Task: estimate the CHGNet 0.3.0 (machine-learned potential) result for TiSi<sub>2</sub>O<sub>6</sub> (C2, monoclinic).
Answer: V/N 16 Å3/atom

Q: What does PBEsol give for ordered Hg<sub>0.5</sub>Zn<sub>0.5</sub>S<sub>0.5</sub>Se<sub>0.5</sub> (R3m, rhombohedral) (at 1 GPa)?
A: The V/N is 23 Å3/atom.

Q: What does PBE give for ZrAl<sub>2</sub>Sn (Pmm2, orthorhombic)?
A: The V/N is 20 Å3/atom.

Q: What does MACE-MPA-0 (machine-learned potential) give for FePt2Ni (P4/mmm)?
A: The V/N is 14 Å3/atom.

Task: estimate the PBE result for diniobium nitride (P-3m1, trigonal).
Answer: V/N 14 Å3/atom

Task: estimate the PBEsol result for ordered Ga<sub>0.75</sub>Al<sub>0.25</sub>As (R3m, rhombohedral) (+3% [1-100] uniaxial strain).
Answer: V/N 23 Å3/atom

Task: estimate the LDA result for germanium monosulfide (R3m, rhombohedral).
Answer: V/N 19 Å3/atom
In experiments on GeS (Pnma), the volume is 20.54 Å³/atom (diffraction).

Task: estimate the rev-vdW-DF2 result for FeVN2Cl2 (P-6m2).
Answer: V/N 15 Å3/atom

Q: What does LDA give for HfSSe (P2/m, monoclinic) ((100) in-plane biaxial strain of -3%)?
A: The V/N is 21 Å3/atom.

Task: estimate the MACE-MPA-0+D3(BJ) (machine-learned potential) result for ordered WS<sub>1.5</sub>Se<sub>0.5</sub> (P-3m1, trigonal).
Answer: V/N 18 Å3/atom

Q: What does PBE+D3(BJ) give for ordered MoSe<sub>1.5</sub>Te<sub>0.5</sub> (Pmm2, orthorhombic)?
A: The V/N is 21 Å3/atom.

Task: estimate the PBEsol result for ordered In<sub>0.5</sub>Ga<sub>0.25</sub>Al<sub>0.25</sub>P (I-4, tetragonal) ((100) in-plane biaxial strain of -2%).
Answer: V/N 22 Å3/atom

Task: estimate the r2SCAN+D3(BJ) result for In<sub>2</sub>B<sub>2</sub>N<sub>3</sub>P (P3m1, trigonal).
Answer: V/N 13 Å3/atom

Task: estimate the r2SCAN result for NbTaSi (Ima2, orthorhombic).
Answer: V/N 16 Å3/atom

Task: estimate the PBE result for ordered GeZr<sub>0.5</sub>Ti<sub>0.5</sub>O<sub>3</sub> (Fm-3m, cubic).
Answer: V/N 13 Å3/atom

Q: What does PBE give for VWSi<sub>4</sub> (Cmmm, orthorhombic)?
A: The V/N is 13 Å3/atom.

Q: What does PBEsol give for ordered Sn<sub>1.5</sub>Ge<sub>0.5</sub>C (P6<sub>3</sub>mc, hexagonal) ((0001) in-plane biaxial strain of -1.5%)?
A: The V/N is 19 Å3/atom.

Task: estimate the PBE result for MgCd<sub>2</sub>SSe<sub>2</sub> (Imm2, orthorhombic) ((001) in-plane biaxial strain of -2.4%).
Answer: V/N 27 Å3/atom

Q: What does rev-vdW-DF2 give for WReSe<sub>2</sub>Te<sub>2</sub> (P3m1, trigonal)?
A: The V/N is 23 Å3/atom.

Q: What does PBEsol give for Al<sub>3</sub>P<sub>2</sub>Sb (P3m1, trigonal)?
A: The V/N is 23 Å3/atom.

Q: What does MACE-MPA-0 (machine-learned potential) give for molybdenum mononitride (P6<sub>3</sub>/mmc, hexagonal) (+0.8% [0001] uniaxial strain)?
A: The V/N is 10 Å3/atom.
As measured, unstrained MoN (P63mc) has a volume of 10.01 Å³/atom (diffraction).

Q: What does SCAN give for potassium iodide (Fm-3m, cubic)?
A: The V/N is 44 Å3/atom.
As measured, KI (Fm-3m) has a volume of 44.09 Å³/atom (diffraction).

Task: estimate the SevenNet-0 (machine-learned potential) result for Cu2Mn2AsSb (P21/m) (-1.5% uniaxial strain along [100]).
Answer: V/N 16 Å3/atom

Q: What does PBEsol give for Co<sub>2</sub>InSb (P2<sub>1</sub>, monoclinic)?
A: The V/N is 15 Å3/atom.

Task: estimate the PBE result for CuPt-ordered In<sub>0.5</sub>Ga<sub>0.5</sub>As (R3m, rhombohedral) ((0001) in-plane biaxial strain of +1.6%).
Answer: V/N 27 Å3/atom

Q: What does PBEsol give for Al<sub>5</sub>GaN<sub>6</sub> (P3m1, trigonal)?
A: The V/N is 11 Å3/atom.

Q: What does PW91 give for titanium monosilicide (Cmmm, orthorhombic)?
A: The V/N is 15 Å3/atom.

Q: What does AM05 give for RbSr<sub>3</sub>AsSe<sub>2</sub> (P4/mmm, tetragonal) ((001) in-plane biaxial strain of -1%)?
A: The V/N is 36 Å3/atom.

Q: What does LDA give for chlorine trifluoride (Cmc2<sub>1</sub>, orthorhombic)?
A: The V/N is 13 Å3/atom.
When ClF3 (P21/c) is measured, the volume is 16.09 Å³/atom (diffraction).

Q: What does PBE give for ordered In<sub>0.5</sub>Ga<sub>0.5</sub>As<sub>0.5</sub>P<sub>0.5</sub> (R3m, rhombohedral)?
A: The V/N is 25 Å3/atom.

Q: What does PBE give for ordered Mg<sub>0.8</sub>Hg<sub>0.2</sub>O (R-3m, rhombohedral)?
A: The V/N is 11 Å3/atom.

Q: What does PBEsol give for Nb<sub>3</sub>ZrCN<sub>3</sub> (Pm, monoclinic) ((001) in-plane biaxial strain of -1.2%)?
A: The V/N is 11 Å3/atom.